Simulation summary

Al3P2As (I-4m2) / DFT (LDA) / formation energy from the elements -0.57 eV atom⁻¹
InAl₂P₂N (P3m1, no. 156) / DFT-PBEsol / formation energy from the elements -0.43 eV atom⁻¹
Sr3SnSe4 (Cmmm) / TM / formation energy from the elements -1.70 eV atom⁻¹
Mo₂VC (P6₃/mmc, no. 194) / r²SCAN+D3(BJ) / formation energy from the elements 0.04 eV atom⁻¹
Hf₂TiRu₃Fe₃Si₃ (Imm2, no. 44) / optB86b-vdW (remark: doubtful: it includes the strain energy of another functional's geometry) / formation energy from the elements -0.68 eV atom⁻¹
CaInN (P4/nmm, no. 129) / DFT-HSE06 / formation energy from the elements -0.51 eV atom⁻¹
LiHfNO (P-6m2) / DFT-r2SCAN / formation energy from the elements -2.42 eV atom⁻¹
AgAlSeS (Cc, no. 9) / DFT-r2SCAN / formation energy from the elements -0.83 eV atom⁻¹
PdSnF₆ (R3̄m, no. 166) / DFT (LDA) / formation energy from the elements -1.88 eV atom⁻¹
HfPd3Au2 (Cmmm) / BEEF-vdW / formation energy from the elements -0.55 eV atom⁻¹
NaLuRuH₆ (F4̄3m, no. 216) / r²SCAN+SOC / formation energy from the elements -0.57 eV atom⁻¹
NbRuIrMo (Pmmm, no. 47) / DFT-r2SCAN / formation energy from the elements -0.25 eV atom⁻¹
ordered BaSe₀.₈Te₀.₂ (Immm, no. 71) / rev-vdW-DF2 / formation energy from the elements -2.07 eV atom⁻¹
Na₃HgF₆ (R3, no. 146) / BLYP / formation energy from the elements -2.47 eV atom⁻¹
RbKAuP (P2₁/m, no. 11) / DFT-r2SCAN / formation energy from the elements -0.58 eV atom⁻¹
Ni3Sn-type LaAl3 (P63/mmc) / MS2 (remark: doubtful: it includes the strain energy of another functional's geometry) / formation energy from the elements -0.47 eV atom⁻¹ [observed: formation enthalpy = -0.456 eV/atom (powder, direct calorimetry)]
NaFeO₃ (R3̄c, no. 167) / DFT-PBEsol (remark: not the ground state) / formation energy from the elements -1.23 eV atom⁻¹
ZrRh₂Ag (P4/mmm, no. 123) / DFT-PBEsol / formation energy from the elements -0.52 eV atom⁻¹
TiMo₂Co (Imm2, no. 44) / DFT-HSE06 / formation energy from the elements -0.06 eV atom⁻¹
TiNi5 (Cmmm) / DFT-r2SCAN / formation energy from the elements -0.26 eV atom⁻¹
RbNaSe (P4/nmm) / MACE-MPA-0 (machine-learned potential) / formation energy from the elements -1.10 eV atom⁻¹
MgAs2 (Pna21) / DFT (LDA) (remark: doubtful: it includes the strain energy of another functional's geometry) / formation energy from the elements -0.24 eV atom⁻¹
MgCd3SeS3 (R3m) / r²SCAN+D3(BJ)-ATM / formation energy from the elements -1.02 eV atom⁻¹
MgHg2Se2Te (Imm2) / DFT-HSE06 / formation energy from the elements -0.60 eV atom⁻¹